Simulation summary

Within PBEsol, HfWCSi (R3m) is found to have a volume of 14.0 Å³/atom. GaInLu2O6 (P-3m1) was studied in PBEsol (remark: doubtful: it includes the strain energy of another functional's geometry), where its energy of formation equals -2.54 eV/atom. Within PBE, SnZnPAs (I212121) (-2% (001) biaxial strain) is found to have a lattice constant a of 5.684 Å, a lattice constant b of 5.713 Å, a lattice constant c of 11.92 Å, a density of 4.978 g/cm³, a mean distance to the nearest neighbour of 2.449 Å and a shortest distance from As to its first shell of neighbours of 2.477 Å. TaBaO3 (Pm-3m) was studied in PBEsol, where its volume equals 13.6 Å³/atom. Within PBEsol0, CuAu-ordered CuInTe2 (P-4m2) (at 2 GPa) is found to have a calculated band gap of 1.09 eV. Experimentally, CuInTe2 (I-42d) at ambient pressure has a band gap of 0.95 eV. Na8Ag6Mn2O9 (P-3) was studied in PBE+U, where its lattice constant a equals 6.779 Å and its lattice constant c equals 9.525 Å. Fe12Pt3Pd (I4/mmm) (+2% uniaxial strain along [001]) was studied in EAM (force field), where its energy relative to the unstrained cell equals 0.652 meV/atom and its uniaxial stress, positive in tension equals 0.982 GPa. In2GaAlO6 (P-6m2) (+1.6% uniaxial strain along [0001], other dimensions held) was studied in PBE, where its mean distance to the nearest neighbour equals 2.000 Å, its shortest distance from O to its first shell of neighbours equals 1.912 Å and its longest distance from O to its first shell of neighbours equals 2.218 Å. Within PBEsol, Al2AgCo (P4/mmm) (+2% uniaxial strain parallel to [001]) (remark: without LO-TO splitting) is found to have a top optical phonon of 346 cm-1. NiPdGe2 (P4mm) was studied in PBEsol, where its calculated band gap equals 0.00 eV. tetragonal InAgS2 (under biaxial strain of -3% in the (110) plane, other dimensions fixed) was studied in r²SCAN+rVV10, where its mean electron mass equals 0.13 m_e. Within PET-OMAD-S (machine-learned potential), ferroelectric orthorhombic HfO2 (+1.5% (001) biaxial strain) is found to have a volume of 11.2 Å³/atom. As measured, unstrained HfO2 (P21/c) has a volume of 11.53 Å³/atom (diffraction). MnHgSe2 (P3m1) was studied in r²SCAN, where its largest spin moment on one atom equals 4.415 μB. Ge9Si (I-4m2) (sheared by +1.12% between the [001] and [110] axes) was studied in LDA, where its mean distance to the nearest neighbour equals 2.416 Å, its shortest distance from Si to its first shell of neighbours equals 2.394 Å and its longest distance from Si to its first shell of neighbours equals 2.403 Å. In5BN6 (R3) was studied in HSE06@PBE, where its calculated band gap equals 1.05 eV. AlGaS3 (R-3) was studied in r²SCAN (remark: doubtful: it includes the strain energy of another functional's geometry), where its energy of formation equals -0.92 eV/atom. Within MACE-MPA-0 (machine-learned potential), BaGeF6 (R-3m) (+1.6% (0001) biaxial strain) is found to have a volume of 15.0 Å³/atom. Experiment gives unstrained BaGeF6 (R-3m) a volume of 13.63 Å³/atom (diffraction). Within PBE, Co5Ir (Amm2) (at a pressure of 1.5 GPa) is found to have a net moment of 1.37 μB/atom. L10 NiMn (P4/mmm) was studied in PBEsol, where its net moment equals 0.00 μB/atom. Within PBE0@PBE, ZrCl4 (P2/c) (-3% uniaxial strain parallel to [010]) is found to have a calculated band gap of 5.82 eV. BaSi2 (P6/mmm) was studied in r²SCAN, where its density of states within about 0.2 eV of the Fermi level equals 0.582 states/eV per atom. An atomically thin sheet of B2PN (strained +1.5% along both in-plane axes) was studied in WC, where its ionization energy equals 5.08 eV. Within revPBE, Sr4As2O (I4/mmm) (+3% uniaxial strain parallel to [110]) is found to have a volume of 29.3 Å³/atom. Within PET-OMat-S (machine-learned potential), CuAu-ordered AlGaN2 is found to have an energy relative to the Pmn21 structure of 9.73 meV/atom.